Pb2MnHgO4 (P4/mmm) (at 7.5 GPa) was studied in HSE, where its computed band gap equals 0.31 eV.
Sc₂GaN₃ (P3̄m1, no. 164) was studied in LAK, where its mean electron effective mass equals 0.45 electron masses.
Ba₆ZnV₂O₁₂ (C2/m, no. 12) was studied in PBE+U, where its lattice constant a equals 17.37 Å, its lattice constant b equals 5.772 Å, its lattice constant c equals 7.173 Å and its β of the conventional cell equals 113.8 °.
MgLa2GeO6 (P4/mmm) was studied in PBE0@PBE, where its computed smallest direct gap equals 5.606 eV.
Within GGA-PBE, Mn₂P (P6̄2m, no. 189) (FM state) is found to have a lattice constant a of 6.086 Å, a lattice constant c of 3.269 Å, a density of 6.692 g/cm³ and a mean distance to the nearest neighbour of 2.326 Å. When Mn2P (Fe2P type, P-62m) is measured, a = 6.059, c = 3.44 Å (P-rich limit) and the density is 6.32 g/cm³.
Within PET-MAD-S 1.6 (machine-learned potential), δ-WN (P-6m2) (+1% biaxial strain in the (0001) plane) is found to have an energy relative to the unstrained cell of 3.277 meV/atom and a mean in-plane stress, positive in tension of 5.003 GPa.
NbN (I41md) (-1% biaxial strain in the (100) plane) was studied in GGA-PBE, where its lattice constant c equals 10.23 Å, its density equals 8.246 g/cm³, its mean distance to the nearest neighbour equals 2.216 Å, its shortest distance from N to its first shell of neighbours equals 2.216 Å, its longest distance from N to its first shell of neighbours equals 2.258 Å and its strain normal to the (100) plane equals 0.427 %. When unstrained NbN (NaCl type, Fm-3m) is measured, the density is 8.4 g/cm³.
TiRuIrAl (P4mm, no. 99) was studied in PET-OMat-S (machine-learned potential), where its elastic constant C44 equals 108.3 GPa, its Poisson's ratio (Hill average) equals 0.283, its longitudinal speed of sound in a polycrystal equals 5.772 km/s, its transverse speed of sound in a polycrystal equals 3.176 km/s and its elastic Debye temperature equals 435.0 K.
Within GGA-PBEsol, InAl₅N₆ (P3m1, no. 156) (external pressure of 15 GPa) is found to have a lowest optical phonon at the zone centre (negative if imaginary) of 70.80 cm⁻¹, a mean electronic relative permittivity of 4.953 and a long-wavelength refractive index (mean over directions) of 2.226.
BiFeO3 (C2/m) was studied in GGA-PBEsol (remark: not the ground state), where its lattice constant a equals 17.27 Å, its lattice constant b equals 7.760 Å, its lattice constant c equals 5.357 Å, its density equals 9.124 g/cm³, its mean distance to the nearest neighbour equals 2.015 Å and its β of the conventional cell equals 107.9 °. Experiment gives BiFeO3 (rhombohedral R3c) a density of 8.33 g/cm³ (powder, X-ray density, XRD Rietveld).
Sr2CaTi2O7 (I4mm) (+1.5% uniaxial strain along [001]) was studied in MACE-MPA-0 (machine-learned potential), where its volume equals 13.0 Å³ per atom.
Within PBE+U, Rb₂Ni₃HfF₁₂ (R3̄m, no. 166) is found to have a lattice constant a of 7.375 Å and a lattice constant c of 19.11 Å.
Ge₄SSe₃ (Cc, no. 9) was studied in r²SCAN+rVV10, where its volume equals 22.9 Å³ per atom.
Within PET-OMAD-S (machine-learned potential), Zn₃MoN₄ (P2₁, no. 4) is found to have a shear modulus (Hill average) of 49.83 GPa, a Young's modulus (Hill average) of 131.6 GPa, a highest zone-centre vibration of the computed cell of 853.2 cm⁻¹, an energy relative to the Pmn21 order of 148.7 meV/atom, a Poisson's ratio (Hill average) of 0.320 and a longitudinal speed of sound in a polycrystal of 5.659 km/s.
Within HSE, a sheet of Ga2SSeTe is found to have a computed band gap of 0.00 eV.
WMo₃S₃Te₅ (Cm, no. 8) (+3.6% shear, axes [010] and [001]) was studied in rVV10, where its computed band gap equals 0.41 eV.
Ta₃Nb (Cmmm, no. 65) was studied in GGA-PBE, where its density of states within about 0.2 eV of the Fermi level equals 1.439 states/eV per atom and its mean Fermi velocity equals 4.458 10⁵ m/s.
Within GGA-PBE, alpha-cristobalite SiO₂ (+2.25% shear, axes [110] and [001]) is found to have a lowest optical phonon at the zone centre (negative if imaginary) of 68.40 cm⁻¹.
MgCdSnGeO₆ (R3, no. 146) was studied in GGA-PBEsol, where its volume equals 11.0 Å³ per atom.
Within PET-OMat-S (machine-learned potential), Fe3NiB2 (Fmm2) (+3.38% shear strain between [001] and [100]) is found to have an energy relative to the unstrained cell of 3.740 meV/atom and a shear stress of 3.997 GPa.
δ-HAlO₂ (Pmn2₁, no. 31) (external pressure of 2.5 GPa) was studied in SCAN, where its computed smallest direct gap equals 7.133 eV.
Within WC, Ti3ReS8 (P-6m2) is found to have a net magnetic moment of 0.00 μB per atom.
NiPdGeSi (Pm, no. 6) (+2% biaxial strain parallel to (100), zero out-of-plane strain) was studied in GGA-PBEsol, where its density of states within about 0.2 eV of the Fermi level equals 0.285 states/eV per atom, its energy relative to the unstrained cell equals 11.35 meV/atom and its mean in-plane stress, positive in tension equals 6.235 GPa.
GaAl₃N₄ (Cm, no. 8) (+1% biaxial strain parallel to (001), zero out-of-plane strain) was studied in HSE06@PBE, where its computed band gap equals 4.66 eV. When Al0.75Ga0.25N (alloy, wurtzite, P63mc) is measured, the band gap is 5.25 eV (film, 300 K, deep-UV photoluminescence).